At the r²SCAN level, BiInSe2 [R-3m] shows a mean atomic volume of 28.7 Å3/atom.
At the GGA-PBEsol level, HfSiC2 [P63mc] (-1.5% uniaxial strain along [11-20]) shows a mean atomic volume of 12.9 Å3/atom.
According to PET-OMat-S (machine-learned potential), Hg5CdS6 [Pm] has a mean atomic volume of 26.8 Å3/atom.
As measured, Cu3Pd (Pm-3m) has a volume of 12.56 Å³/atom (diffraction). According to DFT-LDA, L12 Cu3Pd [Pm-3m] has a mean atomic volume of 11.8 Å3/atom.
According to PET-OMat-S (machine-learned potential), LiCs2Te3 [Cmcm] has a mean atomic volume of 48.1 Å3/atom.
According to MACE-MPA-0 (machine-learned potential), Zn2MgS3 [Cm] (Imm2 configuration) has a mean atomic volume of 21.2 Å3/atom.
As measured, MoO3 (Pnma) has a volume of 12.69 Å³/atom (diffraction). At the DFT-LDA level, MoO3 [Cmcm] shows a mean atomic volume of 11.8 Å3/atom.
According to GFN1-xTB (tight binding), B8 AlP (+1% isotropic strain within the (0001) plane) has a mean atomic volume of 17.8 Å3/atom.
In the lab, TiO2 (P42/mnm) shows a volume of 10.41 Å³/atom (diffraction). At the Buckingham (force field) level, TiO2(B) [C2/m] shows a mean atomic volume of 11.9 Å3/atom.
In experiments on FeBiO3 (R3c), the volume is 12.48 Å³/atom (diffraction). At the GGA-PBEsol level, FeBiO3 [R3c] (remark: not the ground state) shows a mean atomic volume of 11.5 Å3/atom.
At the r²SCAN level, Al2InN3 [Cmc2_1] (-0.75% uniaxial strain parallel to [001]) shows a mean atomic volume of 11.9 Å3/atom.
At the GFN1-xTB (tight binding) level, SnGe9 [Imm2] shows a mean atomic volume of 25.0 Å3/atom.
In experiments on unstrained TaLuO4 (P2/c), the volume is 11.92 Å³/atom (diffraction). According to GGA-PBEsol, M'-TaLuO4 (+2% uniaxial strain parallel to [010]) has a mean atomic volume of 11.9 Å3/atom.
According to PET-MAD-S 1.6 (machine-learned potential), AlNbO4 [P-4m2] has a mean atomic volume of 9.9 Å3/atom.
According to GGA-PBEsol, AlCoMnNb [F-43m] (-1% isotropic strain within the (001) plane) has a mean atomic volume of 12.6 Å3/atom.
At the PET-OMat-S+D3(BJ) (machine-learned potential) level, Al2NP [R3m] shows a mean atomic volume of 14.8 Å3/atom.